Computed values

crystal, space group, system, functional, remark, result, experiment
Rh₃La₂Ge, R3̄m, -, PET-OMat-S (machine-learned potential), -, elastic constant C44 14.38 GPa; Poisson's ratio (Hill average) 0.376, -
C49 zirconium disilicide, -, uniaxial strain ε = +3% along [100], r2SCAN, -, lattice constant a 3.799 Å; lattice constant b 14.73 Å; lattice constant c 3.643 Å; density 4.803 g/cm³; mean distance to the nearest neighbour 2.590 Å; shortest distance from Si to its first shell of neighbours 2.396 Å, "ZrSi2 (Cmcm): a = 3.72, b = 14.76, c = 3.67 Å (diffraction, on the paper's own axes); unstrained ZrSi2 (orthorhombic, Cmcm): density = 4.87 g/cm³"
CsIF6, R-3, "+2% biaxial strain in the (10-10) plane, other dimensions held", evGW0@r2SCAN, -, theoretical band gap 7.5 eV, -
ZnSr₂, I4/mcm, -, LDA (VWN), -, density of states within about 0.2 eV of the Fermi level 1.055 states/eV per atom, -
Al₂GaBAs₄, Pm, -, r2SCAN, without LO-TO splitting, top optical phonon 584 cm-1, -
AlGa₂InAs₂P₂, P2, -, LDA (VWN), doubtful: it includes the strain energy of another functional's geometry, energy of mixing from InGa2AlP4 and InGa2AlAs4 in the P-42m structure 6.453 meV/atom, -
RuB2, Pmmn, -, MS2, -, density of states within about 0.2 eV of the Fermi level 0.184 states/eV per atom, -
Zn₂CuCa, R3m, -, PBEsol, -, theoretical band gap 0.0 eV, -
V3W2Al, P4/mmm, -, BEEF-vdW, -, volume 15 Å³/atom, -
Al₅GaPAs₅, P3m1, -, vdW-DF2, -, hole mass (harmonic mean over directions) 0.258 m_e, -
LiGaSi2O6, C222, -, sX-LDA, -, theoretical smallest direct gap 6.307 eV, -
Al₂Ga₂P₃Sb, P3m1, -, HSE06, -, theoretical smallest direct gap 0.517 eV; hole mass (harmonic mean over directions) 0.210 m_e, -